DFT results

Calculations on the platinum nickel germanide PtNi3Ge4 in Pm with SevenNet-l3i5 (machine-learned potential) yield an incompressibility of 140 GPa. With MACE-MPA-0 (machine-learned potential), we obtain for HgB2ZrO6 in R-3 an incompressibility of 111 GPa. With SevenNet-0 (machine-learned potential), we obtain for Nb4AsP3 in C2 an incompressibility of 166 GPa. With SevenNet-0 (machine-learned potential), we obtain for HfGeN2 in P4/mmm an incompressibility of 230 GPa. With GGA-PBE, we obtain for L12 FePd3 in Pm-3m an incompressibility of 169 GPa. As measured, FePd3 (Pm-3m) has a bulk modulus of 188 GPa (atomically ordered cubic (Cu3Au type), single crystal, high-pressure single-crystal neutron diffraction). With GGA-PBE, we obtain for TiSiO4 in Pnc2 an incompressibility of 245 GPa. With GGA-PBE, we obtain for LiGa2 intermetallic in Fm-3m an incompressibility of 35 GPa. Calculations on La3FeAl2O9 in P4/mmm with PET-OMat-S (machine-learned potential) yield an incompressibility of 157 GPa. With PW91, we obtain for LiLaAg2 intermetallic in P4/mmm an incompressibility of 45 GPa. With PBE+D3(BJ), we obtain for Sn2SSe3 in P3m1 an incompressibility of 34 GPa. With MACE-MPA-0 (machine-learned potential), we obtain for the barium strontium ruthenium oxide BaSrRu2O6 in P4/mmm an incompressibility of 165 GPa. With PET-MAD-S 1.6 (machine-learned potential), we obtain for TaW2Mo2 in Cm an incompressibility of 203 GPa. Calculations on MgTe in F-43m with PET-OMAD-S (machine-learned potential) yield an incompressibility of 40 GPa. Calculations on L12 Ni3Ge in Pm-3m with PET-OMat-S (machine-learned potential) yield an incompressibility of 190 GPa. Calculations on Ba2TiPbO6 in P4/mmm with SevenNet-0 (machine-learned potential) yield an incompressibility of 118 GPa. With PET-OMAD-S (machine-learned potential), we obtain for the tantalum zirconium molybdenum carbide Ta2Zr3MoC6 in P3m1 an incompressibility of 260 GPa. With SevenNet-0+D3(BJ) (machine-learned potential), we obtain for BiSbSeTe2 in P21/m an incompressibility of 39 GPa. With Stillinger-Weber (force field), we obtain for Hg4SSeTe2 in P-42m an incompressibility of 49 GPa. Calculations on Mo with r²SCAN yield an incompressibility of 274 GPa. Measurements on it find a bulk modulus of 273 GPa (bcc, powder, 300 K, synchrotron XRD in diamond anvil cell). With SevenNet-l3i5 (machine-learned potential), we obtain for Cr6PAs5 in R32 an incompressibility of 94 GPa. With optB86b-vdW, we obtain for rock-salt YN in Fm-3m an incompressibility of 168 GPa. Calculations on TiNbCuAl5 intermetallic in P4/mmm with PET-MAD-S 1.6 (machine-learned potential) yield an incompressibility of 115 GPa. Calculations on Au with GGA-PBE yield an incompressibility of 141 GPa. As measured, it has a bulk modulus of 167 GPa. With DFT-LDA, we obtain for the gallium aluminum nitride GaAlN2 in P3m1 an incompressibility of 202 GPa.